Computed values

tetragonal Sn2Pd2Eu [P4/nmm, No. 129] by PET-OMat-S (machine-learned potential) -> volume 23 Å^3/atom
L11 PtCo, uniaxially strained by -1.5% along [0001] by DFT-PBE -> net spin moment 1.1 μ_B/atom; vs expt.: unstrained PtCo (CuAu type, P4/mmm): saturation moment per atom = 1 μB (0 K, ordered state)
cubic copper(I) sulfide (Cu2S) [Pn-3m, No. 224] by DFT-PBE (remark: doubtful) -> B0 67 GPa
rhombohedral Al2Hf5C3 [R-3m, No. 166] by DFT-PBE -> density of states within about 0.2 eV of the Fermi energy 0.269 states/eV per atom
ZrNi2 [Fd-3m] by DFT-PBEsol (remark: without LO-TO splitting) -> highest Γ-point phonon frequency 339 cm⁻¹
rhombohedral Zn5CdMg2O8 [R3m, No. 160] by SevenNet-0 (machine-learned potential) -> B0 118 GPa
trigonal Ta2W [P-3m1, No. 164] by DFT (LDA) (remark: without LO-TO splitting) -> highest Γ-point phonon frequency 171 cm⁻¹
rhombohedral GaInSeTe [R3m, No. 160] by DFT (LDA) -> elastic modulus C13 13.20 GPa, elastic modulus C33 32.23 GPa, elastic modulus C44 10.42 GPa
cubic perovskite lead metastannate [Pm-3m, No. 221], at the lattice parameters of CaSnO3 by HSE06@PBE -> calculated band gap Eg 3.4 eV; vs expt.: unstrained PbSnO3 (Fd-3m): band gap = 2.8 eV (powder, UV-vis diffuse reflectance)
ZrWGe4 [P2] by PET-MAD-S 1.6 (machine-learned potential) -> formation enthalpy -0.2 eV per atom
cubic TiCo [Pm-3m, No. 221], at the lattice parameters of CoAl by DFT-PBEsol -> density of states within about 0.2 eV of the Fermi energy 1.222 states/eV per atom, highest spin moment of any atom 0.000 Bohr magnetons
rhombohedral SnSi4C5 [R3m, No. 160] by optB88-vdW -> calculated band gap Eg 0.7 eV